First-principles data

[HSE06] SnS2 (Fd-3m): magnetic moment per atom = 0.00 μB per atom
[r2SCAN+U] Cu2Ta4O11 (C2/c): formation energy = -2.71 eV per atom
[PBEsol] Y4NiRh2Pd (R-3m, #166): modulus of rigidity (G) = 36 GPa, E = 98 GPa
[r2SCAN] Al3B(01-18) slab (R-3m, #166): vacuum work function = 4.11 eV
[r2SCAN] Gd2SbO2 (Cmce, #64): modulus of rigidity (G) = 34 GPa, E = 86 GPa
[r2SCAN+rVV10] Rb2CuZnSiAs3 (Pm): magnetic moment per atom = 0.00 μB per atom
[r2SCAN] Mo3Re2C4 (R3m, #160): modulus of rigidity (G) = 250 GPa, E = 614 GPa
[r2SCAN] ScAlO3(21-30) slab (P6_3/mmc, #194): surface energy σ = 1.41 J/m2
[AMSET without the carriers' screening of phonons (r2SCAN's bands fitted to HSE06's, with spin-orbit coupling)] CuGa3P2Se2 (P-4m2): polar optical phonon (POP) fraction of intrinsic electron scattering at 600 K = 92 %, thermoelectric power factor (PF) anisotropy ratio, best/worst axis, with electron doping optimised for the best axis (AMSET, T = 600 K) = 1.7, maximum n-type power factor along the best axis at 600 K (AMSET) = 23.9 μW/(cm K²), n-type electrical conductivity from AMSET at a carrier density of 10¹⁹ cm⁻³ and T = 600 K = 282 S/cm, AMSET-calculated mobility at 600 K for an electron concentration of 10¹⁹ cm⁻³ = 176 cm²/(V s)
[anisotropic Eliashberg theory in r2SCAN] Mg2AgB3 (P-3m1, #164): Tc within anisotropic Migdal-Eliashberg theory at the r2SCAN level = 39.8 K
[an optimally tuned hybrid (PBE-based)] NaCa2ScO4 (Cmmm, #65): excess of the minimum direct energy gap over Eg as predicted by the optimally tuned hybrid = 0.10 eV, optimally tuned short-range exact-exchange fraction = 28.4 %, spread Ω of the Wannier function used in the optimal tuning = 1.13 Å²
[r2SCAN] Zn2SiS2 (Cm, #8): formation energy = -0.74 eV per atom
[r2SCAN+rVV10] α-MgAgSb, temperature: 300: κL along the highest-κ direction at 300 K (r2SCAN, BTE) = 0.57 W m⁻¹ K⁻¹, κL (avg., isotopically pure, 300 K, r2SCAN-BTE) = 0.55 W m⁻¹ K⁻¹, fractional four-phonon contribution to the inverse lifetime of heat-carrying phonons at 300 K from Boltzmann transport theory at the r2SCAN level = 23.0 %, κ-weighted median phonon MFP (r2SCAN, BTE, 300 K) = 9.6 nm, a-axis lattice thermal conductivity at 300 K (r2SCAN, phonon BTE) = 0.53 W m⁻¹ K⁻¹, κL along b at 300 K (r2SCAN, phonon BTE) = 0.53 W m⁻¹ K⁻¹; vs measured: thermal conductivity 0.85 W/(m K) (300 K, less the electrons' part, fit to measured lattice thermal conductivity)
[r2SCAN+rVV10] NaMgPdAgBiSb (R3m, #160): volumetric mass density = 7.12 g cm⁻³, cohesive energy = 2.98 eV per atom, total DOS at the Fermi energy = 0.46 per eV per atom
[r2SCAN] HfZrOs2Sb2 (P-4m2): volume = 21.1 Å³/atom
[r2SCAN+rVV10] LiTlGaSbO6 (R3, #146): formation energy = -1.64 eV per atom